Calculated properties

* HfO2 (space group P42/nmc), -1% uniaxial strain along [001]: DFT (PBE) volume per atom 11 Å^3/atom; vs lab value: unstrained HfO2 (P21/c): volume 11.53 Å³/atom (diffraction)
* F$_{2}$OSn$_{2}$ (space group C2/m): rev-vdW-DF2 volume per atom 19 Å^3/atom; vs lab value: volume 18.87 Å³/atom (diffraction)
* fcc cobalt metal, spins alternating (001) planes: DFT (PBEsol) volume per atom 10 Å^3/atom; vs lab value: Co (Fm-3m): volume 11.13 Å³/atom (291 K, diffraction)
* Ba$_{2}$O$_{6}$PSb (space group Fm$\bar{3}$m): MACE-MPA-0 (machine-learned potential) volume per atom 14 Å^3/atom
* GeSiCSn (space group P3m1): MACE-MPA-0 (machine-learned potential) volume per atom 17 Å^3/atom
* GaInLu$_{2}$O$_{6}$ (space group P$\bar{3}$m1): DFT (PBE) volume per atom 14 Å^3/atom
* TiMo (space group R-3m): optB88-vdW volume per atom 16 Å^3/atom
* Pd3Co (space group C2/c): DFT (PBEsol) volume per atom 14 Å^3/atom